According to DFT (LDA), Cu2GaAsSe4 in I-42m, No. 121 (remark: without LO-TO splitting) has a highest Γ-point phonon frequency of 237 cm⁻¹.
According to SOGGA, RbTlO2 in R3m, No. 160 (remark: doubtful) has a harmonic average of the effective mass of holes over crystal directions of 1.722 m_0.
According to DFT-PBEsol, SrLa2S2H4 in I4/mmm, No. 139 (remark: without LO-TO splitting) has a highest Γ-point phonon frequency of 1026 cm⁻¹.
At the AM05 level, HfZrCoNi in Amm2 (+2% biaxial strain in the (001) plane) shows a D(E) averaged from about 0.2 eV below to about 0.2 eV above EF of 0.767 states/eV per atom and an average Fermi velocity of 3.151 10⁵ m/s.
According to r²SCAN+rVV10, 4H-tin(IV) sulfide (+4.5% biaxial strain parallel to (0001)) has an E(ε) − E(0) of 41.81 meV per atom and a mean biaxial stress (tension positive) of 6.071 GPa.
According to rVV10, 1T-niobium(IV) telluride has a volume per atom of 28 Å3/atom. As measured, NbTe2 (C2/m) has a volume of 26.20 Å³/atom (diffraction).
At the RS-DDH level, MgTlSbCl6 in P312 shows a theoretical minimum vertical band gap of 5.040 eV.
At the MACE-MPA-0 (machine-learned potential) level, Nb2CuSi2 in Immm, No. 71 (remark: without LO-TO splitting) shows a highest Γ-point phonon frequency of 404 cm⁻¹.
At the DFT-PBEsol level, RhCuAl4 in P4/mcc, No. 124 shows a bulk modulus B0 of 108 GPa.
According to PET-MAD-S 1.6 (machine-learned potential), Zr3TaC in Pm-3m, No. 221 has a volume per atom of 19 Å3/atom.
At the rigid-ion Morse (force field) level, 2H delafossite copper(I) aluminate (+1.6% biaxial strain parallel to (10-10)) shows an E(ε) − E(0) of 8.019 meV per atom and a mean biaxial stress (tension positive) of 7.813 GPa.
According to HSE06+D3, nitrogen monosulfide (NS) in P2_1/c, No. 14 has a volume per atom of 18 Å3/atom.
At the SevenNet-0 (machine-learned potential) level, thorium nitride fluoride (ThNF) in R-3m, No. 166 shows a lowest zone-center optical phonon frequency (negative if imaginary) of 80.56 cm⁻¹.
At the DFT-r2SCAN level, titanium(IV) telluride (TiTe2) in Fd-3m, No. 227 shows a volume per atom of 28 Å3/atom. Experiment gives TiTe2 (P-3m1) a volume of 26.76 Å³/atom (diffraction).
According to DFT (LDA), NiAu3In2 in P-3m1 has a formation enthalpy of 0.0 eV per atom.
According to DFT-r2SCAN, Ta3Cr in P4/mmm, No. 123 (+2% biaxial strain parallel to (100)) has a D(E) averaged from about 0.2 eV below to about 0.2 eV above EF of 1.135 states/eV per atom, an average Fermi velocity of 4.348 10⁵ m/s, an E(ε) − E(0) of 8.486 meV per atom and a mean biaxial stress (tension positive) of 4.905 GPa.